First-principles data

DD-RSH-CAM with spin-orbit coupling run on triclinic Sb2Br5Cl (P1) finished: theoretical DD-RSH-CAM minimum direct gap minus fundamental gap = 0.00 eV
r2SCAN+rVV10 run on rhombohedral Mg2In4Se3S5 (R3m) finished: bulk modulus = 69 GPa
DFT-r2SCAN run on Rh8ZnSi3 (Pm), (010) surface finished: surface formation energy = 2.12 J m⁻²
r2SCAN+U run on tetragonal GeO2 (germanium oxide) (I4/m) finished: bulk modulus = 148 GPa [experiment: GeO2 (rutile type, P42/mnm): bulk modulus = 265 GPa (K' fixed at 4, high-pressure X-ray diffraction)]
DFT-r2SCAN run on orthorhombic Na2MgTe2 (Cmc21) finished: magnetic moment per atom = 0.00 Bohr magnetons per atom
DFT-HSE06 run on monoclinic LiHgTiNbO6 (Pc) finished: magnetic moment per atom = 0.00 Bohr magnetons per atom
DFT-r2SCAN run on cubic SrAlO3 (Pm-3m), neutral O monovacancy (VO) finished: formation energy of a vacancy of the most electronegative species = -0.26 eV, total magnetic moment change ΔM upon vacancy formation = -2.01 μ_B
r2SCAN+U run on monoclinic AlCrO2(OH)2 (Pm) finished: largest local moment = 2.41 μ_B, saturation magnetization = 0.00 T, energetic preference for ferromagnetism over the lowest-lying alternative ordering = -27 meV per magnetic atom
r2SCAN+rVV10 run on rhombohedral ZnGaAl2 (R3m) finished: rigidity modulus = 22 GPa, Young's modulus = 61 GPa
DFT-r2SCAN run on cubic Rh3Ga7 (Im-3m) finished: magnetic moment per atom = 0.00 Bohr magnetons per atom
DFT-HSE06 run on cubic Li3AgNb4O12 (Im-3) finished: theoretical minimum direct band gap = 3.33 eV, theoretical band gap with SOC = 3.22 eV, ρ_calc = 5.32 g/cm3, energy relative to the most stable decomposition products = 44 meV per atom
DFT-r2SCAN run on monoclinic GeSiAs2 (Cm) finished: static dielectric constant = 9.2
an optimally tuned hybrid (PBE-based) run on tetragonal MgP4 (magnesium tetraphosphide) (P41212) finished: theoretical Eg,dir − Eg,fund (OT hybrid functional) = 0.01 eV, tuned short-range Hartree–Fock exchange fraction = 20.9 %, spread Ω of the Wannier function used in the optimal tuning = 2.05 Å²
r2SCANh run on π-SnS (P213), no spin finished: cell volume per atom = 26.2 Å^3/atom [experiment: SnS (Pnma): volume = 24.54 Å³/atom (diffraction)]
DFT-PBEsol run on rhombohedral Mg3B4O (R-3m) finished: bulk resistivity at room temperature = 14.9 μΩ·cm
DFT-r2SCAN run on (001) orthorhombic CsCuGeSe3 surface (Fddd) finished: surface formation energy = 0.08 J m⁻²